First-principles data

[HSEsol] RuRhPtAl3 (Amm2), (010) facet, 4.2 Å thin film: calculated band gap = 0.00 eV
[r2SCAN+rVV10] Nb2O5 (niobium(V) oxide) (Pmmn): atomic volume = 13.9 Å³/atom [measured: Nb2O5 (C2/c): volume 11.91 Å³/atom (diffraction)]
[r²SCAN] fcc aluminum, (001) facet, 10.0 Å thin film: surface energy γ = 1.10 J/m² [measured: Al (Fm-3m): mean surface energy 1.08 J/m² (at the melting point)]
[r2SCAN+D3(BJ)-ATM] KMg2Cd2As3 (R-3m), neutral As vacancy (4-fold site), 32-atom cell, from the pure elements: defect formation enthalpy ΔHf = 2.59 eV
[DFT-LDA] LiInSe2 (lithium indium selenide) (I4_1/amd) (remark: doubtful: it includes the strain energy of another functional's geometry): E_f = -0.78 eV atom⁻¹
[GGA-PBEsol] CrRh2 (Cmcm): E_f = -0.12 eV atom⁻¹
[HSE] Y2S3 (yttrium(III) sulfide) (Pnma), As at the S position (5-fold site), with 4.17% arsenic: calculated largest eigenvalue gap in the neighborhood of the Fermi level = 1.189 eV, calculated energy gap between occupied and unoccupied states = 1.189 eV, net spin magnetisation per cell = 1 μB, largest atomic spin magnetic moment = 0.469 μB [measured: undoped Y2S3 (monoclinic, P21/m): band gap 2.58 eV]
[r²SCAN] Hf2ZrS4Se2, neutral missing Hf atom (site 2 of 2) in a sheet, 36-atom host supercell (remark: doubtful: the moment doesn't fit the electron count, so bands are partly filled on this k-mesh): net spin magnetisation per cell = 1 μB, largest atomic spin magnetic moment = 0.233 μB